Calculated properties

| formula | space group | case | method | remark | highest Γ-point phonon frequency [cm^-1] | lab value |
|---|---|---|---|---|---|---|
| orthorhombic Ge1 O6 Zr2 | C222, #21 | - | MACE-MPA-0 (machine-learned potential) | without LO-TO splitting | 865 | - |
| collapsed tetragonal CaFe2As2 | - | - | DFT-PBEsol | without LO-TO splitting | 334 | - |
| rhombohedral Co4NiSi10 (cobalt nickel silicide) | R-3m, #166 | - | SevenNet-0 (machine-learned potential) | without LO-TO splitting | 389 | - |
| trigonal Al1 B1 P2 | P3m1, #156 | at the lattice parameters of GaBP2 | DFT-PBEsol | without LO-TO splitting | 713 | - |
| orthorhombic B2 Ba3 P4 | P212121, #19 | - | PET-OMat-S (machine-learned potential) | without LO-TO splitting | 1152 | - |
| As2Sb2SeSTe4 | Imm2 | - | PET-OMat-S (machine-learned potential) | without LO-TO splitting | 189 | - |
| YScO3 | P3m1 | - | DFT-PBEsol | without LO-TO splitting | 556 | - |
| GaYO3 | R-3c | - | DFT-PBE | without LO-TO splitting | 674 | - |
| TlGaS2 (thallium gallium sulfide) | - | two-dimensional structure, ε_biax = +1% in plane | PET-MAD-S 1.6 (machine-learned potential) | without LO-TO splitting | 309 | - |
| cubic diamond (C) | - | - | SevenNet-0 (machine-learned potential) | without LO-TO splitting | 1102 | highest zone-centre phonon 1332 cm⁻¹ (diamond, single crystal, T2g, Raman) |
| rhombohedral GaP (gallium phosphide) | R-3m, #166 | under biaxial strain of +1% in the (11-20) plane, other dimensions fixed | DFT-PBEsol | without LO-TO splitting | 446 | unstrained GaP (zinc blende, F-43m): highest zone-centre phonon 367 cm⁻¹ (Raman spectroscopy) |
| BaPbZr2O6 | P4/mmm | - | SevenNet-l3i5 (machine-learned potential) | without LO-TO splitting | 705 | - |
| monoclinic C1 N4 Si2 | P21/m, #11 | - | MACE-MPA-0 (machine-learned potential) | without LO-TO splitting | 946 | - |
| orthorhombic Hf-V-Re compound HfVRe | Imma, #74 | - | PET-MAD-S 1.6 (machine-learned potential) | without LO-TO splitting | 299 | - |
| monoclinic ZrS3 (zirconium sulfide) | P21/m, #11 | ε_biax = -2% in the (001) plane | GFN1-xTB (tight binding) | doubtful: it relaxed to a cell whose proportions differ from the given one's by over 8%; without LO-TO splitting | 456 | unstrained ZrS3 (monoclinic ZrS3 type, P21/m): highest zone-centre phonon 527 cm⁻¹ (Raman spectroscopy) |
| tetragonal ZnSe (zinc selenide) | P4/nmm, #129 | ε_biax = -1.5% in the (001) plane | PET-MAD-S 1.6+D3(BJ) (machine-learned potential) | without LO-TO splitting | 256 | unstrained ZnSe (zincblende, F-43m): highest zone-centre phonon 207 cm⁻¹ (Raman scattering) |
| LaZn | Pm-3m | - | CHGNet 0.3.0 (machine-learned potential) | without LO-TO splitting | 100 | - |
| tetragonal Sr2TiSnO6 (strontium titanium tin oxide) | I4/m, #87 | uniaxially strained by +1.6% along [100], zero transverse strain | DFT-PBEsol | without LO-TO splitting | 770 | - |
| trigonal Ge2 Si3 Sn1 | P3m1, #156 | - | DFT (LDA) | without LO-TO splitting | 470 | - |
| trigonal ordered Cd0.5Hg0.5Te | P3m1, #156 | uniaxially strained by +1% along [11-20], zero transverse strain | DFT-PBEsol | without LO-TO splitting | 140 | - |
| hexagonal ordered W0.5Mo0.5Co3 | P-6m2, #187 | - | PET-OMat-S (machine-learned potential) | without LO-TO splitting | 292 | - |
| gamma-CuBr | F-43m | - | DFT-r2SCAN | without LO-TO splitting | 136 | highest zone-centre phonon 138 cm⁻¹ (single crystal, 80 K, Raman) |
| rhombohedral ScGaP2 (scandium gallium phosphide) | R-3m, #166 | - | PET-MAD-S 1.6 (machine-learned potential) | without LO-TO splitting | 334 | - |
| wurtzite AlN | P63mc | +0.8% uniaxial strain along [0001] | PBEsol+D3 | without LO-TO splitting | 723 | AlN (F-43m): highest zone-centre phonon 646 cm⁻¹ (film, infrared spectroscopic ellipsometry) |
| Cs2SnI6 | Fm-3m | +1.5% biaxial strain in the (001) plane | PBEsol+D3 | without LO-TO splitting | 164 | - |
| monoclinic Ag1 Ga1 Se1 Te1 | Cc, #9 | - | MACE-MPA-0 (machine-learned potential) | without LO-TO splitting | 207 | - |
| delta′-NbN | P63/mmc, #194 | ε_biax = +3% in the (0001) plane | DFT-PBEsol | without LO-TO splitting | 636 | - |
| cubic Y2CoTiO6 (yttrium cobalt titanium oxide) | Fm-3m, #225 | - | PET-OMat-S (machine-learned potential) | without LO-TO splitting | 864 | - |
| trigonal Co-Al compound CoAl2 | P-3m1, #164 | - | EAM (force field) | doubtful: it relaxed to a cell whose proportions differ from the given one's by over 8%; without LO-TO splitting | 285 | - |
| hexagonal Ge | P63/mmc, #194 | - | PET-OMat-S (machine-learned potential) | without LO-TO splitting | 103 | highest zone-centre phonon 299 cm⁻¹ (4-layer polytype, powder, Raman) |
| hexagonal C2 Si1 Ti1 | P63mc, #186 | - | DFT-PBEsol | without LO-TO splitting | 791 | - |
| tetragonal ordered Ba0.5Sr0.5O | P4/mmm, #123 | - | DFT-PBEsol | without LO-TO splitting | 290 | - |